Simulation summary

yttrium fluoride in Pm-3m | PBEsol | Hill shear modulus 30.15 GPa | Hill Young's modulus E_H 80.15 GPa | C11 209.7 GPa | C12 12.33 GPa | C44 9.63 GPa
hexagonal tungsten trioxide in P6/mmm | PBE | Hill shear modulus 113.4 GPa | Hill Young's modulus E_H 281.4 GPa | C11 378.1 GPa | C12 86.46 GPa | C13 31.82 GPa
Ni5Cd4Ga in P4/m | PET-OMat-S (machine-learned potential) | Hill shear modulus 24.60 GPa | Hill Young's modulus E_H 68.83 GPa | C11 167.8 GPa | C12 71.97 GPa | C13 97.32 GPa | C33 152.4 GPa
Be12Zr in I4/mmm | PET-OMat-S (machine-learned potential) | Hill shear modulus 123.7 GPa | Hill Young's modulus E_H 275.2 GPa | C11 340.0 GPa | C12 -12.60 GPa | C13 42.21 GPa | C33 243.2 GPa
HgS in P63mc | PBE (remark: doubtful) | Hill shear modulus 14.46 GPa | Hill Young's modulus E_H 39.58 GPa | C11 71.28 GPa | C12 45.00 GPa | C13 34.32 GPa | C33 81.83 GPa
cubic cesium manganese fluoride, constrained to the CsCdF3 lattice | PBEsol | Hill shear modulus 21.91 GPa | Hill Young's modulus E_H 55.97 GPa | C11 63.56 GPa | C12 31.11 GPa | C44 26.79 GPa | largest on-site spin moment 4.482 Bohr magnetons [observed: unstrained CsMnF3 (Pm-3m): ordered moment 4.77 μB (for Mn, 10 K, neutron powder diffraction)]
MnFe2Co3 in Cmmm | MEAM (force field) | Hill shear modulus 68.80 GPa | Hill Young's modulus E_H 185.3 GPa | Hill-averaged Poisson ratio 0.347 | polycrystalline longitudinal elastic wave velocity v_l 5.972 km s⁻¹ | transverse sound velocity v_t of the polycrystalline aggregate 2.893 km s⁻¹ | elastic-constant Debye temperature T_D 428.1 K
MoV2 in Fd-3m | PET-OMAD-S (machine-learned potential) | Hill shear modulus 67.23 GPa | Hill Young's modulus E_H 182.5 GPa | C11 311.4 GPa | C12 163.4 GPa | C44 63.05 GPa | Hill-averaged Poisson ratio 0.357
Cs2PbF6 in Fm-3m | PET-MAD-S 1.6 (machine-learned potential) | Hill shear modulus 13.25 GPa | Hill Young's modulus E_H 30.84 GPa | C11 31.57 GPa | C12 7.13 GPa | C44 13.99 GPa | Hill-averaged Poisson ratio 0.164
AgLiTa2O6 in R3 | SevenNet-l3i5 (machine-learned potential) | Hill shear modulus 55.19 GPa | Hill Young's modulus E_H 141.0 GPa | C11 183.2 GPa | C12 55.36 GPa | C13 69.80 GPa | C33 197.5 GPa
B1 lithium fluoride | MACE-MPA-0+D3(BJ) (machine-learned potential) | Hill shear modulus 56.58 GPa | Hill Young's modulus E_H 134.8 GPa | C11 136.5 GPa | C12 41.06 GPa | C44 63.41 GPa | Hill-averaged Poisson ratio 0.192 [observed: shear modulus 48 GPa (cubic, polycrystal, 293 K), Young's modulus 118.64 GPa (NaCl structure, polycrystal, 298 K, Voigt-Reuss-Hill average of single-crystal constants, from single-crystal elastic constants), C11 111 GPa (rock-salt, single crystal, 293 K), C12 45 GPa (single crystal), C44 63.64 GPa (NaCl type, single crystal, 298 K, adiabatic), Poisson's ratio 0.225]
HfWGa6 in C2/m | SevenNet-l3i5 (machine-learned potential) | Hill shear modulus 20.36 GPa | Hill Young's modulus E_H 57.60 GPa | Hill-averaged Poisson ratio 0.414 | polycrystalline longitudinal elastic wave velocity v_l 3.727 km s⁻¹ | transverse sound velocity v_t of the polycrystalline aggregate 1.425 km s⁻¹ | elastic-constant Debye temperature T_D 190.3 K